First-principles data

DSH run on rocksalt yttrium(III) nitride, +2.25% shear, axes [001] and [110] finished: calculated lowest direct band-gap energy E_dir = 1.575 eV [observed: unstrained YN (Fm-3m): smallest direct gap = 1.45 eV (powder, optical absorption edge)]
HSEsol run on scheelite-type zirconium orthogermanate, (001) in-plane biaxial strain of -1.5%, no out-of-plane cell relaxation finished: calculated lowest direct band-gap energy E_dir = 6.094 eV
optB88-vdW run on SiGe (P-6m2) finished: calculated lowest direct band-gap energy E_dir = 0.549 eV
HSE06 run on Al5P2BiSb2 (R3m) finished: calculated lowest direct band-gap energy E_dir = 0.628 eV
GW (G0W0@PBE) run on rubidium strontium zinc sulfide (Rb2SrZn2S4) (C2/m), fixed Cs2SrZn2S4 cell finished: calculated lowest direct band-gap energy E_dir = 3.554 eV
HSEsol run on C3H6N8 (P-1), at 1 GPa finished: calculated lowest direct band-gap energy E_dir = 5.251 eV
HSE06 run on Zn4AlGaO7 (P63/mmc), -1.5% biaxial strain in the (0001) plane finished: calculated lowest direct band-gap energy E_dir = 2.994 eV
r²SCAN run on bismuth copper hafnium nitride (BiCuHf2N4) (Cmcm) finished: calculated lowest direct band-gap energy E_dir = 0.810 eV
HSE06@PBE run on Hf3Si3N8 (C2), +1% biaxial strain in the (001) plane, other dimensions held finished: calculated lowest direct band-gap energy E_dir = 3.134 eV
vdW-DF3-opt1 run on CdZrN2 (P3m1), on the lattice of ZnZrN2 finished: calculated lowest direct band-gap energy E_dir = 2.006 eV
B1WC run on Ge1 O4 Si1 (Cmmm) finished: calculated lowest direct band-gap energy E_dir = 5.061 eV
HSE06 run on Ag2 As1 F5 O1 (Imm2), +1% (001) biaxial strain finished: calculated lowest direct band-gap energy E_dir = 3.314 eV, 50th-percentile optical transition energy = 13.04 eV, E_strained − E_unstrained = 0.344 meV per atom, mean in-plane stress σ_∥ (positive = tensile) = 0.545 GPa
HSE06 run on cubic dimagnesium germanide, (111) in-plane biaxial strain of +2%, no out-of-plane cell relaxation finished: calculated lowest direct band-gap energy E_dir = 1.396 eV, E_strained − E_unstrained = 7.565 meV per atom, mean in-plane stress σ_∥ (positive = tensile) = 2.668 GPa [observed: unstrained Mg2Ge (fluorite, Fm-3m): smallest direct gap = 1.6 eV (Γ15 to Γ1 transition, from optical spectra)]
HSEsol run on cadmium metasilicate (P2_1/c), under uniaxial strain of +2% in the [010] direction finished: calculated lowest direct band-gap energy E_dir = 4.341 eV [observed: unstrained CdSiO3 (P21/c): band gap = 5.1 eV (powder, 10 K, synchrotron UV-VUV luminescence excitation edge)]
r2SCAN+rVV10 run on scandium indium nitride (ScInN2) (P3m1), under uniaxial strain of -2.4% in the [0001] direction finished: calculated lowest direct band-gap energy E_dir = 1.163 eV
sX-LDA run on M'-yttrium orthotantalate, +3.6% shear, axes [100] and [010] finished: calculated lowest direct band-gap energy E_dir = 5.736 eV [observed: unstrained YTaO4 (C2/c): optical gap = 5.0 eV (single crystal, absorption edge from Tauc plots of polarized transmittance)]